Task: estimate the r2SCAN+U result for MnFe2Sb2O10 (C2) (remark: the magnetic order is undecided).
Answer: site magnetic moment (max.) 4.01 μ_B, magnetization 0.00 T and ferromagnetic stabilization energy relative to the lowest competing magnetic order -58.7 meV per magnetic atom

Q: What does r²SCAN give for orthorhombic URuSi (Pnma)?
A: The site magnetic moment (max.) is 1.89 μ_B, the magnetization is 0.00 T, the magnitude of the spin polarization at the Fermi level is 0.0 % and the ferromagnetic stabilization energy relative to the lowest competing magnetic order is -15 meV per magnetic atom.

Task: estimate the r²SCAN result for monoclinic LaEuScZrO₆ (Pc) (remark: the magnetic order is undecided).
Answer: site magnetic moment (max.) 6.67 μ_B, magnetization 0.60 T and ferromagnetic stabilization energy relative to the lowest competing magnetic order 0.0 meV per magnetic atom

Task: estimate the r²SCAN result for orthorhombic Ca₆NiAl₂ (Immm).
Answer: site magnetic moment (max.) 0.16 μ_B, magnetization 0.02 T and ferromagnetic stabilization energy relative to the lowest competing magnetic order 62 meV per magnetic atom

Task: estimate the r²SCAN result for monoclinic KMn₂FeS₄ (C2/m).
Answer: site magnetic moment (max.) 3.94 μ_B and magnetization 0.00 T

Task: estimate the r²SCAN result for trigonal MnFe₃Si₂ (P3̄m1).
Answer: site magnetic moment (max.) 2.75 μ_B, magnetization 0.56 T, magnitude of the spin polarization at the Fermi level 74 % and ferromagnetic stabilization energy relative to the lowest competing magnetic order 4 meV per magnetic atom

Task: estimate the r²SCAN result for orthorhombic Rb₃Np₄O₁₃ (Cmcm).
Answer: site magnetic moment (max.) 1.62 μ_B, magnetization 0.00 T and ferromagnetic stabilization energy relative to the lowest competing magnetic order -8.5 meV per magnetic atom

Q: What does r2SCAN+U give for monoclinic NaFeO₂ (C2)?
A: The site magnetic moment (max.) is 3.70 μ_B, the magnetization is 0.00 T and the ferromagnetic stabilization energy relative to the lowest competing magnetic order is -298 meV per magnetic atom.
In the lab, NaFeO2 (R-3m) shows a saturation moment per atom of 1.25 μB (in a saturating field, pulsed-field magnetization to 25 T). In the lab, NaFeO2 (β, Pna21) shows an ordered moment of 4.2 μB (for Fe, 290 K).

Task: estimate the r²SCAN result for Ti5S8 (P-3m1).
Answer: site magnetic moment (max.) 0.41 μ_B, magnetization 0.07 T, magnitude of the spin polarization at the Fermi level 49 % and ferromagnetic stabilization energy relative to the lowest competing magnetic order 8 meV per magnetic atom

Task: estimate the r2SCAN+U result for orthorhombic CoMnO₂ (Pmn2₁).
Answer: site magnetic moment (max.) 3.97 μ_B, magnetization 0.00 T and ferromagnetic stabilization energy relative to the lowest competing magnetic order -99 meV per magnetic atom

Q: What does GGA-PBE give for Sc3In (Pm-3m)?
A: The site magnetic moment (max.) is 0.38 μ_B, the magnetization is 0.19 T, the magnitude of the spin polarization at the Fermi level is 53 % and the ferromagnetic stabilization energy relative to the lowest competing magnetic order is 10 meV per magnetic atom.
In the lab, Sc3In (P63/mmc) shows an ordered moment of 0.051 μB (for Sc, magnetisation) and a saturation moment per atom of 0.05 μB.

Task: estimate the r2SCAN+U result for monoclinic Ca₂CoFeO₆ (P2₁/c).
Answer: site magnetic moment (max.) 3.31 μ_B